compound, symmetry, case, functional, E_f [eV/atom], expt.
O10 Sr1 V4, "C2/m, No. 12", -, r2SCAN+U, -2.56, -
Co2 Ni1 O9 Sr4, "Imm2, No. 44", -, DFT (r2SCAN), -2.17, -
Ca1 Hg3, "P6₃/mmc, No. 194", -, DFT (r2SCAN), -0.43, "formation enthalpy = -180 kJ/mol (298 K, Knudsen effusion mass spectrometry)"
KCuTi2S4, R-3m, no spin, DFT (r2SCAN), -1.30, -
Rh3 Sn1, "I4/mmm, No. 139", -, DFT-PBE, -0.26, -
rocksalt scandium nitride, "Fm-3m, No. 225", non-spin-polarized, DFT (r2SCAN), -2.18, "ScN (Fm-3m): formation enthalpy = -1.474 eV/atom (single crystal, 298 K)"
Ni1 Pt3 Sc3, "R-3, No. 148", -, DFT (r2SCAN), -1.06, -
LaZn4, I4/mmm, -, DFT-PBE, -0.33, "LaZn4 (Cmcm): formation enthalpy = -162 kJ/mol, or -0.336 eV per atom (give or take 0.031, at 298 K, by solution calorimetry in tin)"
Li4 Mo5 O10, "C2, No. 5", -, r2SCAN+U, -2.01, -
Cu1 Ge1 Li1, "I4mm, No. 107", -, DFT (r2SCAN), -0.10, -
Ba6 Ni1 Sn1 Zn1, "Immm, No. 71", -, DFT (r2SCAN), -0.22, -
Ca1 Cd1 Sr1, "P4/mbm, No. 127", -, DFT (r2SCAN), -0.23, -